GGA-PBEsol run on cubic zirconia (space group Fm-3m, #225), P = 9 GPa finished: m_e* = 0.73 mₑ
MACE-MPA-0 (machine-learned potential) run on scandium indium gallium oxide ScInGa2O6 (space group R3, #146), P = 6 GPa finished: V/N = 10.8 A^3/atom
GGA-PBE run on FeCoB2 (space group Pmc21), +2.4% uniaxial strain along [001], other dimensions held finished: net spin moment = 0.29 μB/atom
rigid-ion Morse (force field) run on ZrTiGe4O12 (space group C2, #5) finished: lowest zone-center optical phonon frequency (negative if imaginary) = 108.7 cm-1
GGA-PBEsol run on MgZn7S6Se2 (space group P3m1, #156), biaxially strained by -1.5% in the (0001) plane finished: hole effective mass m_h* harmonically averaged over directions = 0.390 mₑ, E_strain = 4.396 meV/atom, average of the two in-plane principal stresses (tension taken as positive) = -2.218 GPa
SevenNet-l3i5 (machine-learned potential) run on IrCuAl5 intermetallic (space group Cm, #8) finished: bulk modulus B_0 = 117 GPa
HSE06@PBE run on MoSSe, 2D sheet finished: calculated bandgap = 2.30 eV
GFN1-xTB (tight binding) run on ordered Ge0.375Si0.625 (space group P3m1, #156) finished: V/N = 22.8 A^3/atom
AM05 run on IrPt2NiSi2 (space group R-3m), at 8 GPa finished: calculated bandgap = 0.00 eV
LDA run on Mn2Cu3Ni3 (space group P4mm), on the lattice of Mn2Pt3Ni3 finished: largest atomic spin magnetic moment = 3.524 μB
r²SCAN run on indium gallium aluminum phosphide InGaAl2P4 (space group Pmm2, #25) finished: V/N = 21.6 A^3/atom
GGA-PBEsol run on copper indium gallium selenide Cu3In2GaSe6 (space group P-4m2, #115), biaxially strained by +1% in the (001) plane finished: strain perpendicular to the (001) plane = -1.309 %
GGA-PBEsol run on double perovskite Ba2ScNbO6, (001) biaxial strain, ε_∥ = +1.6%, ε_⊥ = 0 (remark: without LO-TO splitting) finished: top zone-centre optical mode = 760 cm-1
TPSS run on GePH6F, 2D sheet finished: hole effective mass m_h* harmonically averaged over directions = 3.466 mₑ
GGA-PBEsol run on Sr2GeCrO6 (space group P-3m1, #164) finished: density of states within about 0.2 eV of the Fermi energy = 0.485 states/eV per atom, spin polarisation in the vicinity of the Fermi level = 100 %, largest atomic spin magnetic moment = 1.596 μB
PET-OMat-S (machine-learned potential) run on zinc manganese nickel oxide ZnMnNiO4 (space group Imma, #74) finished: Hill shear modulus = 68.41 GPa, Young's modulus (Voigt–Reuss–Hill average) = 178.8 GPa
PBE+U run on Tl2VI6O18 (space group P-1, #2) finished: V/N = 17.0 A^3/atom
vdW-DF-C09 run on cadmium iodide, 2D sheet finished: lowest zone-center optical phonon frequency (negative if imaginary) = 24.69 cm-1
LDA run on rodolicoite (iron phosphate) (remark: not the ground state) finished: net spin moment = 0.83 μB/atom
HSEsol run on Cu3TeS3Cl (space group R3m), +1% biaxial strain in the (11-20) plane finished: calculated minimum direct energy gap = 1.890 eV
GGA-PBEsol run on hexagonal close-packed nickel finished: V/N = 10.4 A^3/atom [experimental value: Ni (Fm-3m): volume = 10.94 Å³/atom (diffraction)]
GGA-PBE run on L10 iron platinum (space group P4/mmm, #123), P = 5 GPa finished: net spin moment = 1.62 μB/atom [experimental value: FePt (P4/mmm) at ambient pressure: net moment = 1.7 μB/atom]
GGA-PBE run on terbium rhodium silicide TbRhSi3 (space group I4mm, #107), (001) biaxial strain, ε_∥ = +1.5%, ε_⊥ = 0 finished: net spin moment = 1.16 μB/atom
WC run on cubic gallium phosphide finished: V/N = 20.2 A^3/atom [experimental value: volume = 20.24 Å³/atom (diffraction)]